Mo₅W₃ (space group P4/mmm, #123)
functional: r2SCAN
calculated density: 13.61 g/cm3
avg. NN distance rNN: 2.733 angstrom
unit cell dimension a: 3.157 angstrom
cell length c: 12.63 angstrom
avg. 1NN shell distance (Mo site): 2.892 angstrom

MoSi₅Sn₆ (space group P3m1, #156)
functional: MACE-MPA-0 (machine-learned potential)
cell volume per atom: 28 Å3/atom

BaSr2Ga3Sn3H3 (space group R3)
functional: PBEsol
remark: doubtful
average electron effective mass: 0.25 m_0

NbHf₂CN (space group R3m, #160)
functional: HISS
density of electronic states g(E) within roughly 0.2 eV on either side of the Fermi level: 0.168 states/eV per atom

Ba3Mg2CdO6 (space group C2)
functional: rSCAN
remark: doubtful
hole effective mass (harmonic mean over directions): 5.623 m_0

rock-salt SrO (space group Fm-3m), +2.4% shear strain between [001] and [110]
functional: sX-LDA
remark: without LO-TO splitting
ω_max(Γ): 242 1/cm
experiment: unstrained SrO (Fm-3m): highest zone-centre phonon 224.2 cm⁻¹ (TO mode)

zinc-blende BeS, under biaxial strain of -1% in the (110) plane
functional: QSGW
theoretical minimum vertical band gap: 7.804 eV

CdPSe3 (space group R-3)
functional: r²SCAN+D3(BJ)
lowest optical phonon frequency at Γ (imaginary shown as negative): 29.50 1/cm

Pb₃Sn₃Si₄Ge₂ (space group Cm, #8)
functional: LDA
bulk modulus K: 57 GPa

HgMgLi₂N₂ (space group R3m, #160)
functional: optB88-vdW
formation energy per atom: -0.5 eV/atom

GeSiO₄ (space group Cmmm, #65), +1.6% biaxial strain in (010), no Poisson relaxation
functional: GLLB-SC
theoretical minimum vertical band gap: 5.014 eV

quartz-type GeO₂, under biaxial strain of -3% in the (0001) plane
functional: PET-OMAD-S (machine-learned potential)
strain energy Es: 5.155 meV atom⁻¹
avg. in-plane stress (+ = tension): -2.125 GPa

Al₂GaInP₄ (space group P4̄m2, #115)
functional: HSE06
theoretical minimum vertical band gap: 2.380 eV

PbB₂HfSe₆ (space group R3̄, #148)
functional: HSE06
lowest optical phonon frequency at Γ (imaginary shown as negative): 22.44 1/cm

Ti₂Nb₂CN₃ (space group P2/m, #10)
functional: SevenNet-0 (machine-learned potential)
lowest optical phonon frequency at Γ (imaginary shown as negative): 124.8 1/cm

Mo₃NbTaAg (space group Cmm2, #35)
functional: PBEsol+DMFT
theoretical bandgap: 0.0 eV